Calculated properties

With r2SCAN, we obtain for cubic Cu₅Lu an a of 6.903 Å. As measured, Cu5Lu (F-43m) has a = 6.97 Å (powder).

Calculations on rock salt Al0.75Sc0.25N with In on 12.5% of the cation sites (stress-free, one quasi-random Al30Sc12In6N48 cell) with r2SCAN+rVV10 (remark: not checked against measurements) yield a lattice constant a of 4.257 Å.

Calculations on W₂N (I4₁/amd, no. 141) with PBEsol (remark: the lattice has imaginary phonons at 295 K in one or more functionals) yield an a of 4.2499 Å and a c of 7.9092 Å.

Calculations on rock salt AlN with Zn on 16.7% of the cation sites and Zr on 16.7% of the cation sites (stress-free, one quasi-random Al32Zn8Zr8N48 cell) with LDA (remark: not checked against measurements) yield a lattice constant a of 4.178 Å.

Calculations on rock salt Ga0.75Sc0.25N with La on 8.33% of the cation sites (stress-free, one quasi-random Ga32Sc12La4N48 cell) with r2SCAN+rVV10 (remark: not checked against measurements) yield a lattice constant a of 4.470 Å.

Calculations on Sn-doped rutile TiO₂ (1 Sn replacing Ti in 8 formula units) ((101) film coherently strained to IrO₂, space group P1̄, ideal rutile axes) with r2SCAN+rVV10 (remark: not checked against measurements; for one orientation of the dopants) yield an a of 4.638 Å, a b of 4.474 Å, a c of 2.995 Å, a unit-cell volume per formula unit (V/Z) of 31.07 Å^3 and a maximum absolute deviation of the lattice angles α, β, γ from 90° of 1.0 degrees.

With LDA, we obtain for ZrO₂:Ti (Pca2₁, Ti on 12.5% of cation sites) ((001) film, 0% epitaxial strain, one Zr₂₈Ti₄O₆₄ SQS supercell) (remark: not checked against measurements) a lattice constant a of 5.186 Å, a lattice parameter b of 4.971 Å and a lattice parameter c of 4.999 Å.

With PBEsol, we obtain for Hf₀.₅Zr₀.₅O₂ (polar orthorhombic Pca2₁) doped with Fe on 6.25% of the cation sublattice and charge-balanced by vacancies on 1.56% of O sites (0 GPa, Hf₁₅Zr₁₅Fe₂O₆₃ quasirandom supercell, single configuration) (remark: not checked against measurements) a lattice constant a of 5.235 Å, a lattice parameter b of 5.026 Å and a lattice parameter c of 5.060 Å.

Calculations on anatase TiO2 with 2 La for Ti and 1 O vacancy in 24 formula units (lowest arrangement found, stress-free, space group Pmm2, the ideal anatase cell's axes a ≤ b) with PBEsol (remark: not checked against measurements; the anatase cell is partly reconstructed) yield an a of 3.746 Å, a b of 3.796 Å, a c of 9.794 Å and a unit-cell volume per formula unit (V/Z) of 34.81 Å^3.

Calculations on AgCa₂Si₃ (Fmmm, no. 69) (lattice parameters a < b < c) with r2SCAN yield an a of 8.294 Å, a b of 8.657 Å and a c of 14.351 Å. Experimentally, AgCa2Si3 (Fmmm) has a = 8.315, b = 8.646, c = 14.391 Å (diffraction, on the paper's own axes).

With PBEsol, we obtain for ZrO₂:Ti (Pca2₁, Ti on 6.25% of cation sites) ((001) film, +3% epitaxial strain, one Zr₃₀Ti₂O₆₄ SQS supercell) (remark: not checked against measurements) a lattice constant a of 5.406 Å, a lattice parameter b of 5.181 Å and a lattice parameter c of 4.983 Å.

Calculations on polar orthorhombic (Pca21) ZrO2 with V on 12.5% of the cation sites and N on 6.25% of the anion sites (stress-free, one quasi-random Zr28V4O60N4 cell) with HSE06 (remark: not checked against measurements; the polar phase is strongly distorted; a more distorted form of the stress-free polar phase is lower) yield a lattice constant a of 5.331 Å, a lattice parameter b of 5.025 Å and a lattice parameter c of 5.075 Å.

Calculations on Zn-Ti co-doped wurtzite GaN with 12.5% Zn and 12.5% Ti on the cation sites (0 GPa, Ga₃₆Zn₆Ti₆N₄₈ quasirandom supercell, single configuration) with r2SCAN (remark: not checked against measurements) yield a lattice constant a of 3.211 Å and a lattice parameter c of 5.187 Å.

With r2SCAN+rVV10, we obtain for layered hexagonal (held flat) GaN with Y on 33.3% of the cation sites (clamped to the wurtzite phase's (0001) plane at +2% biaxial strain, one quasi-random Ga32Y16N48 cell) (remark: not checked against measurements) a lattice constant a of 3.466 Å and a lattice parameter c of 4.964 Å.

Calculations on the noncentrosymmetric orthorhombic Pca2₁ polymorph of HfO₂ ((111) layer biaxially strained by +3%) with PBEsol (remark: not checked against measurements) yield a lattice constant a of 5.303 Å, a lattice parameter b of 5.082 Å and a lattice parameter c of 5.088 Å.

Calculations on Os₂SrP₂ (I4/mmm, no. 139) with r2SCAN yield an a of 4.055 Å and a c of 11.365 Å.